In experiments on unstrained In2O3 (cubic bixbyite, Ia-3), the band gap is 2.7 eV (single crystal, photoemission). At the HSE06 level, In2O3 (Pbcn) (+1.5% uniaxial strain along [010], other dimensions held) shows a calculated minimum direct band gap of 2.362 eV.
When Cu2O (Pn-3m) is measured, the highest zone-centre phonon is 79 meV (Γ4- (Γ15-) mode). At the r²SCAN level, cuprous oxide (#224) (remark: without LO-TO splitting) shows an ω_max(Γ) of 646 cm⁻¹.
When unstrained Ni3In (P63/mmc) is measured, the band gap is 0 eV (a metal, no gap). At the HISS level, Ni₃In (#194) (uniaxial strain ε = -1.6% along [1-100]) (remark: doubtful: the cell isn't fully relaxed) shows a calculated band gap of 0.00 eV.
According to PET-OMAD-S (machine-learned potential), AlInP2 (Cm) has a compression modulus of 74 GPa.
At the LDA (VWN) level, CaLi₂ (#227) (with the lattice vectors of CaAl₂) shows a density of states N(E) averaged over approximately E_F ± 0.2 eV of 0.875 states/eV per atom.
According to r²SCAN-L, rock-salt zirconium nitride (#225) (biaxial ε_∥ = -0.8%, (111) plane) has a density of states N(E) averaged over approximately E_F ± 0.2 eV of 0.338 states/eV per atom, an average electron speed at the Fermi level of 9.899 10⁵ m/s, an E_strain of 2.037 meV/atom and a half-trace of the in-plane stress tensor (compression negative) of -3.377 GPa.
According to AM05, KTl₂NbSe₄ (#121) has a directional harmonic mean hole mass ⟨1/m_h*⟩⁻¹ of 0.513 m_e.
At the r²SCAN+D3(BJ) level, Na2BaSrSb2 (P-4m2) shows a calculated band gap of 1.68 eV.
At the HSE06 level, ScNaTe₂ (#160) (with the lattice vectors of ScAgTe₂) shows an average nearest-neighbor distance of 2.829 Å and a mean bond length between the Na site and its 5 nearest neighbours of 2.987 Å.
According to r²SCAN, Sn₃SiGe₄ (#8) (uniaxial strain ε = -1.5% along [001]) has a density of states N(E) averaged over approximately E_F ± 0.2 eV of 0.069 states/eV per atom, an E_strain of 1.659 meV/atom and a uniaxial stress (+ tensile, − compressive) of -1.296 GPa.
At the HSEsol+SOC level, Zr₃CoAu₅Al₃ (#44) shows a mean atomic volume of 16.8 A^3/atom.
At the WC level, BaHfTe₃ (#167) (remark: doubtful: it includes the strain energy of another functional's geometry) shows a ΔE_f of -1.10 eV/atom.
At the WC level, MgHf₃P₄ (#221) shows a density of states N(E) averaged over approximately E_F ± 0.2 eV of 0.274 states/eV per atom.
According to r²SCAN, VW₃ (#123) has a density of states N(E) averaged over approximately E_F ± 0.2 eV of 0.362 states/eV per atom, an average electron speed at the Fermi level of 7.219 10⁵ m/s, an orientationally averaged unscreened plasma frequency of 6.491 eV, an intraband plasma frequency ω_p (E ∥ ab) of 6.425 eV, a free-carrier plasma energy in the c direction of 6.620 eV and an orientation-averaged ρλ product of 10.48 10⁻¹⁶ Ω m².
At the HSE06 level, Au₄Pb₄BiSb₃ (#215) shows a compression modulus of 67 GPa.
At the HSE06 level, Ag2Ni3Zn (P4/mmm) (remark: doubtful: it relaxed to a cell whose proportions differ from the given one's by over 8%) shows a mean atomic volume of 13.2 A^3/atom.
According to r²SCAN, TaAuPtNi (I-4m2) has a calculated band gap of 0.00 eV.
According to r²SCAN0+SOC, InGa5AlP7 (R3m) has a calculated minimum direct band gap of 2.966 eV.
At the r²SCAN level, Cu₂SiO₄ (#122) (biaxial ε_∥ = -0.8%, (001) plane) shows a lowest optical-branch frequency at the BZ center (negative for an imaginary mode) of 60.17 cm⁻¹.
According to HSEsol+SOC, hexagonal PtSn has a lowest optical-branch frequency at the BZ center (negative for an imaginary mode) of 81.61 cm⁻¹.
In experiments on SiO2 (P41212), the volume is 14.27 Å³/atom (296 K, diffraction). According to HSE06, low cristobalite (silica) has a mean atomic volume of 15.2 A^3/atom.
At the PBEsol level, Sc3In3Ga2N8 (P2/m) (+2.4% biaxial strain in the (010) plane, other dimensions held) shows a lowest optical-branch frequency at the BZ center (negative for an imaginary mode) of -81.71 cm⁻¹.
According to MACE-MPA-0 (machine-learned potential), MgAg6Al (P-6m2) (remark: without LO-TO splitting) has an ω_max(Γ) of 210 cm⁻¹.
According to PBEsol, corundum V2O3 (R-3c) (+2% biaxial strain in the (11-20) plane, other dimensions held) (remark: without LO-TO splitting) has an ω_max(Γ) of 582 cm⁻¹.
According to HSEsol, CaGa₃ (#221) has a c44 of 44.64 GPa, a ν_VRH of 0.198, an isotropic aggregate V_P of 4.434 km s⁻¹, a polycrystalline transverse sound velocity of 2.722 km s⁻¹ and a θ_D^el of 333.8 K.
According to HSE06, Sn₂Pb₂SeTe₃ (#160) (remark: doubtful: it includes the strain energy of another functional's geometry) has a ΔE_f of -0.39 eV/atom.
At the LDA+SOC level, AlZn₃ (#166) shows a density of states N(E) averaged over approximately E_F ± 0.2 eV of 0.290 states/eV per atom and an average electron speed at the Fermi level of 13.80 10⁵ m/s.
In experiments on unstrained HgTe (F-43m), the volume is 33.50 Å³/atom (diffraction). At the PBEsol level, HgTe (P3221) (-1% biaxial strain in the (11-20) plane) shows a mean atomic volume of 29.5 A^3/atom.
At the HSE06+D3(BJ) level, Hf4VS6Se4 (P3m1) (remark: doubtful: it includes the strain energy of another functional's geometry) shows a ΔE_f of -1.56 eV/atom.
According to LDA, CaNiSn (#129) has a ΔE_f of -0.55 eV/atom.
According to r²SCAN, Sr2Ru2NiIrAs4 (C222) (-3.6% biaxial strain in the (010) plane, other dimensions held) has a lowest optical-branch frequency at the BZ center (negative for an imaginary mode) of 26.03 cm⁻¹.
In the lab, ScCo2Sn (Fm-3m) at ambient pressure shows an ordered moment of 0.55 μB (for Co, magnetization at 5 K). According to r²SCAN, L21 ScCo₂Sn (pressurized to 10 GPa) has a density of states N(E) averaged over approximately E_F ± 0.2 eV of 0.338 states/eV per atom, an average electron speed at the Fermi level of 4.862 10⁵ m/s, a spin polarization ratio near the Fermi energy of 58.27 % and a highest spin magnetic moment among all atomic sites of 0.807 Bohr magnetons.